DFT results

crystal & space group & system & method & remark & result & experiment \\
\hline
MgCu2Se2 & - & (11-20)-oriented slab, with a thickness of about 8 Å, orientation given in the ordered crystal's own axes & DFT-PBEsol & - & ionization potential 4.82 eV & - \\
TiNi2Te3 & P21/m & neutral point defect Ti_{Ni} (8-fold site), 24-atom cell, μ_i = μ_i(pure element) & DFT-r2SCAN & doubtful: it includes the strain energy of another functional's geometry & E_f -1.04 eV & - \\
Hf2Zr2Pt3Au & I4mm & - & PET-OMat-S (machine-learned potential) & - & formation energy from the elements -0.78 eV atom⁻¹ & - \\
Pt2Al3 & P-3m1 & substitutional vanadium on the platinum site, substitution level 1/18 & MACE-MPA-0 (machine-learned potential) & - & substitutional energy 2.85 eV & - \\
RuCo2Ni(11-20) & R3m & slab thickness = 7.6 Å & DFT-HSE06 & doubtful: the run may have ended in a false, metastable or unconverged electronic or spin state & N(E) within ~0.2 eV of E_F 0.298 states/eV per atom; spin polarisation near the Fermi level -1.80 %; maximum atom-resolved spin moment 2.234 μ_B & - \\
WNi2(10-10) & P6/mmm & slab thickness = 14.0 Å & DFT-HSE06 & doubtful: it includes the strain energy of another functional's geometry & specific surface energy 2.73 J/m^2 & - \\
Rb2TiBr4I2 & C2/m & (010) surface, 3.7 Å film & DFT-HSE06 & - & mean NN distance 2.787 Å; distance between the top and bottom atomic planes of the slab 3.545 Å; minimum interatomic distance 2.506 Å & - \\
Nb5Te4 & I4/m & point defect Al_{Nb} (7-fold site), doped with 6.67% aluminum & optB88-vdW & doubtful: the cells may differ in a second way, such as a distortion that only some of them made, so their differences needn't come from the stated change & N(E) within ~0.4 eV of E_F 0.554 states/eV per atom & - \\
CoNi2 & - & (001)-oriented slab, approx. thickness: 12 Å, orientation: {111} (parent cubic basis), substitution: Pt for outermost Ni & DFT-r2SCAN & - & magnetic moment 0.98 μ_B/atom & - \\
orthorhombic tungsten monophosphide(110) & - & slab thickness = 7.0 Å & DFT-PBEsol & - & calculated band gap 0.00 eV & bulk WP (Pnma): band gap 0 eV (a metal, no gap) \\
LiBaBO3 & P21/c & point defect Ge_{B}, substitution level 1/8 & DFT-r2SCAN & doubtful: the cell isn't fully relaxed & total magnetic moment per cell 1 μ_B; maximum atom-resolved spin moment 0.128 μ_B & - \\
InAl5As6 & C2 & neutral point defect Va_{In}, 48-atom cell, μ_i = μ_i(pure element) & DFT-PBEsol & doubtful & E_f 3.64 eV & - \\
Y3CuSnS7 & P63 & - & PBE0 & - & calculated maximum gap around the Fermi energy 3.345 eV; calculated energy gap between occupied and unoccupied states 3.345 eV & - \\
Au2Ag & Cmcm & - & DFT-r2SCAN & - & cell length a 4.137 Å; unit cell dimension b 12.26 Å; c-axis length 4.125 Å & - \\
Li2BaMnV2O8 & P-3 & neutral point defect Li_{i}, 42-atom cell, μ_i = μ_i(pure element) & N12 & doubtful: it includes the strain energy of another functional's geometry & E_f 0.19 eV & - \\
Nb2MoCo(110) & Fm-3m & slab thickness = 4.4 Å & HISS & - & N(E) within ~0.2 eV of E_F 0.694 states/eV per atom; spin polarisation near the Fermi level 29.84 %; maximum atom-resolved spin moment 1.820 μ_B & - \\
HfTa4C5 (tetratantalum hafnium pentacarbide) & I4/m & (001) facet, slab thickness = 8.9 Å & r²SCAN+SOC & - & calculated band gap 0.00 eV & - \\
IrPt4Ni7 & P-3m1 & point defect Pd_{Ni} (site 1 of 4), doped with 14.3% palladium & DFT-r2SCAN & - & N(E) within ~0.4 eV of E_F 1.013 states/eV per atom; spin polarisation near the Fermi level -41.68 %; total magnetic moment per cell 6.238 μ_B; maximum atom-resolved spin moment 0.929 μ_B & - \\
TaW2Mo & Pmmm & neutral W vacancy (next to 4 Ta and 4 W), 32-atom cell & DFT-r2SCAN & - & average outward movement of the atoms coordinating the defect site -0.048 Å; maximum displacement of a host atom from its unrelaxed position 0.071 Å & - \\
CdHg2SeTe2 & I-4m2 & neutral Te vacancy, 30-atom cell, from the pure elements & DFT-r2SCAN & - & E_f 1.72 eV & - \\
CaZnGa3 & I4mm & - & DFT-r2SCAN & - & N(E) within ~0.2 eV of E_F 0.196 states/eV per atom & - \\
Mn6Co5Ni & Immm & neutral point defect Va_{Mn} (next to 7 Co and 1 Ni), periodic cell with 24 atoms & DFT-r2SCAN & - & average outward movement of the atoms coordinating the defect site -0.140 Å; maximum displacement of a host atom from its unrelaxed position 0.179 Å & - \\
Pd8AuSn2 & Immm & neutral point defect Pd_{Sn}, 33-atom cell, μ_i = μ_i(pure element) & DFT (LDA) & doubtful: it includes the strain energy of another functional's geometry & E_f 2.83 eV & - \\
Mg3Sc3Pd2Au & - & (10-10)-oriented slab, roughly 12 angstroms thick, using the ordered phase's crystallographic axes, outermost magnesium atoms replaced by indium & GAM & - & N(E) within ~0.2 eV of E_F 0.802 states/eV per atom & - \\
SrOs2O6(10-11) & P-31m & slab thickness = 10.2 Å & vdW-DF3-opt2 & doubtful: it includes the strain energy of another functional's geometry & specific surface energy 0.94 J/m^2 & - \\
Na2NiSe2 & Cmc21 & - & DFT-PBEsol & doubtful & mean electronic dielectric constant ε_∞ 9.663; direction-averaged n(0) 3.108 & - \\
A15 triniobium germanide & - & point defect Ir_{Ge}, doped with 25% iridium & LDA+SOC & - & N(E) within ~0.4 eV of E_F 0.929 states/eV per atom & - \\
FeAl6Ge2(10-10) & P-62m & slab thickness = 11.7 Å & DFT-HSE06 & - & calculated band gap 0.00 eV & - \\
tetragonal scheelite bismuth orthovanadate & - & point defect Re_{V}, substitution level 1/4 & DFT-HSE06 & doubtful: it includes the strain energy of another functional's geometry & substitutional energy 4.79 eV & - \\
MgTe & Pmmn & (010) surface, 21.0 Å film & DFT-HSE06 & - & ionization potential 6.26 eV & - \\
Pd5Au4Bi(110) & P4/mmm & slab thickness = 4.7 Å & DFT-r2SCAN & - & N(E) within ~0.2 eV of E_F 0.594 states/eV per atom & - \\
ordered Hf0.5Zr0.5S1.5Te0.5 & P-3m1 & neutral point defect Va_{S} (site 2 of 3), periodic cell with 36 atoms & rVV10 & - & N(E) within ~0.4 eV of E_F 0.411 states/eV per atom & - \\